{"compound": "ScIn₂Ga₂N₅", "space_group": "R3m, #160", "method": "vdW-DF2", "remark": "doubtful: it includes the strain energy of another functional's geometry", "formation energy from the elements [eV per atom]": -0.48}
{"compound": "ScGaAl₃As₅", "space_group": "Imm2, #44", "method": "SevenNet-0 (machine-learned potential)", "formation energy from the elements [eV per atom]": -0.55}
{"compound": "C₂NbMo₃", "space_group": "P3̄m1, #164", "method": "vdW-DF-cx", "remark": "doubtful: it includes the strain energy of another functional's geometry", "formation energy from the elements [eV per atom]": -0.28}
{"compound": "ordered ZnSe₀.₈Te₀.₂", "space_group": "R3m, #160", "method": "LDA", "formation energy from the elements [eV per atom]": -0.59}
{"compound": "AlSbSiS", "space_group": "P3m1, #156", "method": "r2SCAN+D3(BJ)", "formation energy from the elements [eV per atom]": -0.41}
{"compound": "InAl₃N₃P", "space_group": "P3m1, #156", "method": "vdW-DF3-opt1", "formation energy from the elements [eV per atom]": -0.77}
{"compound": "KNaIn₂IBr₃", "space_group": "Pm, #6", "method": "r2SCAN", "formation energy from the elements [eV per atom]": -1.32}
{"compound": "RuSbAs", "space_group": "Pmn21", "method": "PET-OMat-S (machine-learned potential)", "formation energy from the elements [eV per atom]": -0.27}
{"compound": "Sr2PbO4", "space_group": "I4/mmm", "method": "PBEsol", "formation energy from the elements [eV per atom]": -2.01, "experiment": "Sr2PbO4 (Pbam): formation enthalpy = -1565 kJ/mol (powder, 298.15 K, isoperibol solution calorimetry in 6M HCl)"}
{"compound": "TaGe", "space_group": "Pnma, #62", "method": "WC", "remark": "doubtful: it includes the strain energy of another functional's geometry", "formation energy from the elements [eV per atom]": -0.10}
{"compound": "Ba₃Mg₃SbAs₂H₃", "space_group": "R3, #146", "method": "HSE06", "formation energy from the elements [eV per atom]": -0.92}
{"compound": "SrRuNiO₆", "space_group": "P312, #149", "method": "HSE06", "formation energy from the elements [eV per atom]": -1.23}
{"compound": "LaPt₄Zn", "space_group": "Cmmm, #65", "method": "PBEsol", "formation energy from the elements [eV per atom]": -0.81}
{"compound": "ScV₂N₂", "space_group": "Immm, #71", "method": "r2SCAN", "formation energy from the elements [eV per atom]": -1.40}
{"compound": "LaAgSi", "space_group": "I4₁md, #109", "method": "r2SCAN+SOC", "formation energy from the elements [eV per atom]": -0.58}
{"compound": "MgY₄Zn₂Al", "space_group": "R3̄m, #166", "method": "HSE06", "formation energy from the elements [eV per atom]": -0.36}
{"compound": "Zr2Ge", "space_group": "I4/mcm", "method": "MACE-MPA-0 (machine-learned potential)", "formation energy from the elements [eV per atom]": -0.74}
{"compound": "Ca₂Sn₂AsP", "space_group": "P4mm, #99", "method": "LDA", "remark": "doubtful: it includes the strain energy of another functional's geometry", "formation energy from the elements [eV per atom]": -0.77}
{"compound": "Cs₂K₂Na₃LiTe₄", "space_group": "Fmm2, #42", "method": "vdW-DF2", "formation energy from the elements [eV per atom]": -1.12}
{"compound": "Cs2Li2SnO4", "space_group": "C2/m", "method": "revTPSS", "remark": "doubtful: it includes the strain energy of another functional's geometry", "formation energy from the elements [eV per atom]": -1.68}
{"compound": "Ti5Ta", "space_group": "Cmmm", "method": "PET-OMat-S (machine-learned potential)", "formation energy from the elements [eV per atom]": 0.10}
{"compound": "Rb₂ScCl₅", "space_group": "P4/mmm, #123", "method": "PET-OMat-S (machine-learned potential)", "formation energy from the elements [eV per atom]": -2.25}
{"compound": "In₂AlGaSe₄", "space_group": "I4̄2m, #121", "method": "PET-OMAD-S (machine-learned potential)", "formation energy from the elements [eV per atom]": -0.58}
{"compound": "MgPb₂SnTe₄", "space_group": "C2/m, #12", "method": "LDA", "formation energy from the elements [eV per atom]": -0.44}
{"compound": "wurtzite BP", "method": "WC", "formation energy from the elements [eV per atom]": -0.45, "experiment": "BP (cubic, F-43m): formation enthalpy = -27.6 kcal/mol, or -0.598 eV/atom (298 K)"}
{"compound": "Ca₂Pd₄SiGeP₂", "space_group": "Amm2, #38", "method": "BEEF-vdW", "formation energy from the elements [eV per atom]": -0.77}
{"compound": "CaMgSi2Al", "space_group": "I-4m2", "method": "LDA", "remark": "doubtful: it includes the strain energy of another functional's geometry", "formation energy from the elements [eV per atom]": -0.31}
{"compound": "Ag₂Sb", "space_group": "C2/c, #15", "method": "SevenNet-l3i5 (machine-learned potential)", "remark": "doubtful: it relaxed to a cell whose proportions differ from the given one's by over 8%", "formation energy from the elements [eV per atom]": 0.06}
{"compound": "ordered Ga₀.₆In₀.₄Bi", "space_group": "I4̄m2, #119", "method": "PET-OMAD-S (machine-learned potential)", "formation energy from the elements [eV per atom]": 0.06}
{"compound": "Mg3ZnTi2O8", "space_group": "R-3m", "method": "r2SCAN+D3(BJ)", "remark": "doubtful: it includes the strain energy of another functional's geometry", "formation energy from the elements [eV per atom]": -3.00}
{"compound": "MoRh₆Ga", "space_group": "P4/mmm, #123", "method": "r2SCAN+SOC", "formation energy from the elements [eV per atom]": -0.33}
{"compound": "Sc4Ir3", "space_group": "R-3m", "method": "SevenNet-l3i5 (machine-learned potential)", "formation energy from the elements [eV per atom]": -0.90}